Experimentally, TiH2 (Fm-3m) has a formation enthalpy of -144.4 kJ/mol (powder, experimental value quoted from a compilation). r²SCAN gives δ-TiH2 (Fm-3m) a formation enthalpy of -0.54 eV atom⁻¹.
r²SCAN predicts that Eu3 Ga4 Ni4 (I4̄3m, no. 217) has a number of 4s electrons per gallium atom in filled states of 1.2, a centroid of the occupied Ga 4s PDOS (EF = 0) of -6.53 eV, a number of 4p electrons per gallium atom in filled states of 2.2 and a centroid of the occupied Ga 4p PDOS (EF = 0) of -2.38 eV.
r²SCAN predicts that Pd1 Pt3 (I4/mmm, no. 139) (remark: metallic, and in good metals electrons carry most of the heat) has a carrier thermal conductivity at room temperature according to the Wiedemann–Franz law of 51 W m⁻¹ K⁻¹, a K/G of 3.97, a vl of 4.13 km s⁻¹, a vt of 1.79 km s⁻¹, a Debye velocity of 2.03 km s⁻¹, a T_Debye of 243 K and a minimum lattice contribution to the thermal conductivity of 0.70 W m⁻¹ K⁻¹.
r2SCAN+rVV10 gives Na2HgSI2 (Cmcm) an average volume per atom of 31.3 Å^3/atom.
r2SCAN+rVV10 gives RbNaPbCl6 (P312) a band center ε_3p − E_VBM of occupied Cl states of -0.82 eV.
r²SCAN predicts that Ag2VO2(PO4) (C2/m) has a me* (DOS) of 13 m₀, a Nc at room temperature of 1.1e+21 cm⁻³, an energy separation to the next conduction band of 0.07 eV, a valence-band hole effective mass of 6.4 m₀, a hole DOS effective mass of 6.2 m₀ and an effective density of states in the valence band at room temperature of 3.9e+20 cm⁻³.
r2SCAN+rVV10 predicts that SrBi (P4/mmm) has an ε″ (interband, 3 eV) of 4.0 and an ε″ (interband, 5 eV) of 8.3.
r2SCAN+rVV10 gives Rb4SnGeTe6 (P1) an average volume per atom of 41.6 Å^3/atom.